{"compound": "rhombohedral Ni₃PtO₆", "space_group": "R3, no. 146", "method": "DFT (r2SCAN)", "V/N [Å^3/atom]": 9.7}
{"compound": "tetragonal BaSrLuTaO₆", "space_group": "I4̄, no. 82", "method": "DFT (r2SCAN)", "V/N [Å^3/atom]": 14.3}
{"compound": "tetragonal BaLaMoO₄", "space_group": "I4mm, no. 107", "method": "DFT (r2SCAN)", "V/N [Å^3/atom]": 15.2}
{"compound": "orthorhombic BaCrSe₂", "space_group": "Pmmn, no. 59", "method": "DFT (r2SCAN)", "V/N [Å^3/atom]": 27.6}
{"compound": "Bi2O3", "space_group": "P-421c", "measured": "volume 16.91 Å³/atom (diffraction)", "method": "r2SCAN+rVV10", "V/N [Å^3/atom]": 16.7}
{"compound": "triclinic Sr₂C₃ON₄(CO₃)", "space_group": "P1, no. 1", "method": "r2SCAN+rVV10", "V/N [Å^3/atom]": 11.8}
{"compound": "rhombohedral RbRhS₂", "space_group": "R3̄m, no. 166", "method": "DFT (PBE)", "V/N [Å^3/atom]": 21.4}
{"compound": "UNbB4", "space_group": "Pbam", "method": "DFT (r2SCAN)", "V/N [Å^3/atom]": 11.1}
{"compound": "Ag2BaSnS4", "space_group": "I-42m", "measured": "Ag2BaSnS4 (I222): volume 24.78 Å³/atom (diffraction)", "method": "hybrid DFT (HSE06)", "V/N [Å^3/atom]": 25.4}
{"compound": "tetragonal K₄MnAsCl₃", "space_group": "P4/nmm, no. 129", "method": "DFT (PBE)", "V/N [Å^3/atom]": 30.1}
{"compound": "Y2Ir3Si5", "space_group": "Ibam", "method": "DFT (PBEsol)", "V/N [Å^3/atom]": 16.3}
{"compound": "RbPdF3", "space_group": "R-3m", "method": "hybrid DFT (HSE06)", "V/N [Å^3/atom]": 17.3}
{"compound": "monoclinic Al₃CrO₅(OH)₂", "space_group": "Cc, no. 9", "method": "r2SCAN+U", "V/N [Å^3/atom]": 7.8}
{"compound": "UOS", "space_group": "P4/nmm", "measured": "volume 16.48 Å³/atom (diffraction)", "method": "DFT (PBE)", "V/N [Å^3/atom]": 16.2}
{"compound": "orthorhombic Ca₂CdAs₂", "space_group": "Cmc2₁, no. 36", "measured": "volume 25.44 Å³/atom (296 K, diffraction)", "method": "DFT (PBE)", "V/N [Å^3/atom]": 25.9}
{"compound": "tetragonal Co₃Zn₂", "space_group": "P4₁2₁2, no. 92", "method": "DFT (r2SCAN)", "V/N [Å^3/atom]": 12.0}
{"compound": "tetragonal MgThN₂", "space_group": "I4₁/amd, no. 141", "system": "no spin", "method": "DFT (r2SCAN)", "V/N [Å^3/atom]": 15.6}
{"compound": "Rb2Cu2TiSe4", "space_group": "P42/mcm", "method": "DFT (PBE)", "V/N [Å^3/atom]": 26.6}
{"compound": "trigonal ordered Cs₀.₅Na₀.₅H", "space_group": "P3₁21, no. 152", "method": "DFT (r2SCAN)", "V/N [Å^3/atom]": 25.8}
{"compound": "tetragonal K₃U₄O₁₂", "space_group": "P4mm, no. 99", "method": "r2SCAN+U", "V/N [Å^3/atom]": 16.4}
{"compound": "TiFe", "space_group": "Cmmm", "measured": "TiFe (Pm-3m): volume 13.18 Å³/atom (diffraction)", "method": "DFT (PBE)", "V/N [Å^3/atom]": 13.1}
{"compound": "orthorhombic LuTaON₂", "space_group": "Pnma, no. 62", "method": "DFT (r2SCAN)", "V/N [Å^3/atom]": 11.9}
{"compound": "tetragonal Ca₆Co₉Ni₄Pb", "space_group": "I4/mcm, no. 140", "method": "DFT (r2SCAN)", "V/N [Å^3/atom]": 18.4}
{"compound": "Sr2ZnAs2", "space_group": "Cmc21", "method": "hybrid DFT (HSE06)", "V/N [Å^3/atom]": 27.4}
{"compound": "tetragonal KBa₂Br₅", "space_group": "I4/mcm, no. 140", "method": "r2SCAN+rVV10", "V/N [Å^3/atom]": 34.2}
{"compound": "Sc3PbO", "space_group": "Pm-3m", "method": "DFT (PBE)", "V/N [Å^3/atom]": 18.1}
{"compound": "hexagonal BeTaN₂", "space_group": "P6₃mc, no. 186", "method": "DFT (r2SCAN)", "V/N [Å^3/atom]": 9.5}
{"compound": "tetragonal ScTi₄N₅", "space_group": "I4/m, no. 87", "method": "DFT (r2SCAN)", "V/N [Å^3/atom]": 9.8}
{"compound": "cubic LiAu", "space_group": "Fd3̄m, no. 227", "method": "DFT (PBE)", "V/N [Å^3/atom]": 16.5}
{"compound": "TaBO4", "space_group": "I41/amd", "measured": "volume 8.82 Å³/atom (diffraction)", "method": "r2SCANh", "V/N [Å^3/atom]": 8.8}
{"compound": "tetragonal GeSi₂O₆", "space_group": "I4̄2m, no. 121", "method": "DFT (r2SCAN)", "V/N [Å^3/atom]": 19.0}
{"compound": "triclinic N₂H₈S₂O₅", "space_group": "P1, no. 1", "system": "no spin", "measured": "N2H8S2O5 (Pnma): volume 9.61 Å³/atom (diffraction)", "method": "r2SCAN+D4", "V/N [Å^3/atom]": 9.8}